DFT results

BaPo in Fm-3m, cubic; HSE06; calculated smallest valence-to-conduction band separation at the same k-point 2.59 eV
HgSb2O6 in P-31m, trigonal; r²SCAN; ion-clamped dielectric constant (r²SCAN) 4.41
CrAsS in P213; r²SCAN; calculated bandgap 1.4 eV
Sr2CuAuAs2 in Pmmn, orthorhombic; r2SCAN+rVV10; magnetization M 0.0 μ_B/atom
ReOCl4 in I4, tetragonal; r2SCAN+rVV10; E_f -1.1 eV/atom
AgBiSe2 in P63mc; r2SCAN+rVV10; atomic volume 27 Å³ per atom; vs lab value: AgBiSe2 (R-3m): volume 24.77 Å³/atom (diffraction)
HfV2 in I41/amd, tetragonal; r²SCAN; E_f 0.0 eV/atom
LiBiSe2 in Fd-3m, cubic; HSEsol; calculated smallest valence-to-conduction band separation at the same k-point 2.21 eV; calculated fundamental gap including spin–orbit effects 1.33 eV; volumetric mass density 6.64 g/cm^3; E_hull (compound itself excluded from the hull) -21 meV per atom